First-principles data

## antiperovskite Mg3NAs (space group Pm-3m)
HSE06 results
calculated energy band gap: 2.3 eV

## Y2PtAu (space group P4/mmm)
r2SCAN results
bulk resistivity at room temperature: 22 μΩ cm

## MgWO4 (space group P21/c)
GAM results
formation energy per atom: -2.1 eV per atom
measured: MgWO4 (P2/c): formation enthalpy = -345.2 kcal/mol (298 K)

## Mg-Cu compound MgCu3 (space group I4/mmm, no. 139)
LDA results
V/N: 12 Å³ per atom

## Ba-Ni-Zn compound BaNi3Zn2 (space group P6/mmm, no. 191)
rev-vdW-DF2 results
electronic density of states near the Fermi level (within about 0.2 eV): 0.427 states/eV per atom

## HfNbW2C4 (space group Pmm2)
r2SCAN results
formation energy per atom: -0.4 eV per atom

## CaFI (space group P4/nmm)
r2SCAN results
remark: without LO-TO splitting
highest optical phonon frequency at Γ: 340 cm^-1

## BeZnSnPbAs4 (space group I-4)
HSE06 results
V/N: 24 Å³ per atom

## CdCo2P2 (space group I4/mmm)
LDA results
V/N: 13 Å³ per atom

## anatase TiO2, -1% equibiaxial strain in (100)
TASK results
calculated lowest direct band-gap energy E_dir: 3.303 eV
measured: unstrained TiO2 (anatase, I41/amd): smallest direct gap = 3.98 eV (experiment quoted from earlier work)

## Ag4CaBi2 (space group R-3m)
HSE06 results
electronic density of states near the Fermi level (within about 0.2 eV): 0.128 states/eV per atom

## black P (space group Cmce), -1.5% uniaxial strain along [100]
LDA results
calculated energy band gap: 0.0 eV
measured: unstrained P (orthorhombic layered black phosphorus, Cmce): band gap = 0.3 eV (electrical measurements)